cubic HgTe (F4̄3m) / r2SCAN0 / volume: 34.6 Å³ per atom [expt.: volume = 34.01 Å³/atom (diffraction)]
jadarite NaLiHSiB₃O₈ / SCAN / volume: 9.8 Å³ per atom [expt.: volume = 9.90 Å³/atom (298 K, diffraction)]
Mo₂N (I4₁/amd) / revPBE+D3 / volume: 11.6 Å³ per atom [expt.: volume = 11.76 Å³/atom (diffraction)]
Cd₄P₂I₃ (Pbca) / LDA / volume: 27.2 Å³ per atom [expt.: volume = 28.83 Å³/atom (diffraction)]
MgTa2O6 (P42/mnm) / PBE / volume: 11.7 Å³ per atom [expt.: volume = 11.38 Å³/atom (diffraction)]
BaLa₂In₂S₇ (Pbam) / LAK / volume: 25.9 Å³ per atom
kagome-staircase Ni₃V₂O₈ / revPBE+D3 (remark: D3 may have made this false) / volume: 10.6 Å³ per atom [expt.: volume = 10.65 Å³/atom (diffraction)]
vacancy-ordered double perovskite Cs₂TeBr₆ / SCAN / volume: 37.0 Å³ per atom [expt.: volume = 35.71 Å³/atom (diffraction)]
Ba₂YInSe₅ (Cmc2₁) / r2SCAN+D3 / volume: 29.8 Å³ per atom [expt.: volume = 29.37 Å³/atom (153 K, diffraction)]
stibiocolumbite (NbSbO₄) / BLYP / volume: 14.9 Å³ per atom [expt.: volume = 13.47 Å³/atom (diffraction)]
corundum-type Ti₂O₃ / B3LYP / volume: 10.8 Å³ per atom [expt.: volume = 10.44 Å³/atom (diffraction)]
CsHoZnTe₃ (Cmcm) / SCAN / volume: 36.1 Å³ per atom [expt.: volume = 35.31 Å³/atom (153 K, diffraction)]
full-Heusler Ni₂HfSn (Fm3̄m) / PBEsol / volume: 14.9 Å³ per atom [expt.: volume = 15.19 Å³/atom (diffraction)]
B2 ScAl (Pm-3m) / revPBE+D3 / volume: 18.1 Å³ per atom
Cs2HgSn3S8 (P212121) / HSEsol / volume: 30.9 Å³ per atom [expt.: volume = 30.25 Å³/atom (293 K, diffraction)]
Mo₂BC (Cmcm) / r2SCANh / volume: 10.2 Å³ per atom